{"formula": "Cl6NbRb2", "sg": "I4/mmm", "xc": "r2SCAN+rVV10", "calculated band gap [eV]": 0.44}
{"formula": "Ba2BiI4Rb3", "sg": "P2/m", "xc": "DFT (r2SCAN)", "calculated least direct gap [eV]": 1.34}
{"formula": "Sc2OsCu", "sg": "Fm-3m", "case": "(111) surface, another cut", "xc": "DFT (r2SCAN)", "surface energy [J/m2]": 1.70}
{"formula": "Al2LaNa3P4", "sg": "P2/m", "xc": "hybrid DFT (HSE06)", "calculated band gap [eV]": 1.22}
{"formula": "BaCuGdTe3", "sg": "Cmcm", "xc": "r2SCAN+rVV10", "density [g/cm³]": 6.57, "cohesive energy [eV/atom]": 4.49}
{"formula": "MgMnHg2", "sg": "Fm-3m", "xc": "DFT (r2SCAN)", "formation energy [eV/atom]": -0.09}
{"formula": "NiSeTa4W4", "sg": "P4/nmm", "xc": "r2SCAN+rVV10", "volume [Å³/atom]": 16.6}
{"formula": "Sr2CoSbO6", "sg": "P-1", "xc": "DFT (PBE)", "density [g/cm³]": 5.82, "energy above competing phases [meV/atom]": 75, "cohesive energy [eV/atom]": 4.87}
{"formula": "Cu3Mo2Cl9", "sg": "R32", "xc": "r2SCAN+rVV10", "density [g/cm³]": 3.39, "energy above competing phases [meV/atom]": 113, "cohesive energy [eV/atom]": 3.47}
{"formula": "V3S4", "sg": "P63/m", "xc": "DFT (r2SCAN)", "volume [Å³/atom]": 18.4, "experiment": "volume 16.99 Å³/atom (295 K, diffraction)"}
{"formula": "BiCdO2I", "sg": "Amm2", "xc": "r2SCAN+D4", "formation energy [eV/atom]": -1.18}
{"formula": "wurtzite lithium iodide", "xc": "DFT (PBE)", "density [g/cm³]": 3.33, "cohesive energy [eV/atom]": 2.70, "experiment": "LiI (Fm-3m): density 4.06 g/cm³ (activated scintillator), cohesive energy 2.8 eV per atom (from formation heats)"}
{"formula": "lithium tetrafluoroborate", "sg": "I41/amd", "xc": "DFT (r2SCAN)", "formation energy [eV/atom]": -3.14, "experiment": "LiBF4 (P3121): formation enthalpy -1839 kJ/mol (298 K, reaction calorimetry)"}
{"formula": "BiCl6Lu", "sg": "Amm2", "xc": "r2SCAN+rVV10", "bulk modulus [GPa]": 31, "shear modulus [GPa]": 16, "Young's modulus [GPa]": 41}
{"formula": "CaMn2O6Ti", "sg": "R3", "xc": "DFT (PBE)", "largest atomic moment [μB]": 3.72, "magnetisation [T]": 0.00, "lead of parallel spins over the best other order [meV per magnetic atom]": -45}
{"formula": "CoKO2", "sg": "R-3c", "xc": "r2SCAN+U", "volume [Å³/atom]": 17.8, "experiment": "CoKO2 (P4/nmm): volume 14.36 Å³/atom (diffraction)"}
{"formula": "F3H2P", "sg": "Cm", "xc": "r2SCAN+D4", "magnetic moment [μB/atom]": 0.00}
{"formula": "AgCaLaMg", "sg": "F-43m", "xc": "DFT (r2SCAN)", "volume [Å³/atom]": 28.6}
{"formula": "MgSmTl", "sg": "P-62m", "xc": "DFT (PBE)", "remark": "4f moments left out", "magnetic moment [μB/atom]": 0.00}
{"formula": "defect chalcopyrite mercury indium selenide", "xc": "hybrid DFT (HSE06)", "calculated band gap [eV]": 1.46, "experiment": "band gap 1.45 eV"}
{"formula": "matlockite-type BaIF", "sg": "P4/nmm", "xc": "hybrid DFT (HSE06)", "bulk modulus in HSE06 [GPa]": 19, "shear modulus in HSE06 [GPa]": 12, "Young's modulus in HSE06 [GPa]": 30, "experiment": "bulk modulus 47 GPa"}
{"formula": "Ti2NiPt", "sg": "Fm-3m", "xc": "DFT (r2SCAN)", "formation energy [eV/atom]": -0.60}
{"formula": "EuO6SrZr2", "sg": "Pmn21", "xc": "DFT (r2SCAN)", "remark": "the magnetic order is undecided", "magnetic moment [μB/atom]": 0.70}
{"formula": "BrClGe", "sg": "Pmn21", "xc": "hybrid DFT (HSE06)", "calculated least direct gap [eV]": 2.73}
{"formula": "CaY2Te2S2", "sg": "R-3m", "xc": "DFT (PBE)", "formation energy [eV/atom]": -1.72}
{"formula": "CuMnF4", "sg": "P21", "case": "double counting: following, kelvin: 600", "xc": "PBEsol+DMFT at 600 K, paramagnetic", "paramagnet's gap by DMFT [eV]": 6.6, "paramagnet's largest lasting local moment along one axis by DMFT [μB]": 4.9, "largest instantaneous local moment along one axis by DMFT [μB]": 4.92}
{"formula": "ZnBeS2", "sg": "P41212", "xc": "DFT (PBE)", "volume [Å³/atom]": 17.9}
{"formula": "Cl2·H2O", "sg": "I-4", "xc": "r2SCAN+D4", "density [g/cm³]": 1.72, "energy above competing phases [meV/atom]": 41}
{"formula": "FeBe2", "sg": "Fd-3m", "xc": "DFT (PBE)", "magnetic moment [μB/atom]": 0.56, "experiment": "FeBe2 (P63/mmc): net moment 0.647 μB/atom (at 5 K, by magnetisation measurements)"}
{"formula": "bismuth sulfoiodide", "sg": "Pnma", "xc": "DFT (r2SCAN)", "volume [Å³/atom]": 35.9}
{"formula": "NaCl-type barium polonide", "xc": "r2SCAN+rVV10", "volume [Å³/atom]": 45.6}
{"formula": "Cs2TeAt6", "sg": "Fm-3m", "xc": "r2SCAN+rVV10", "magnetic moment [μB/atom]": 0.00}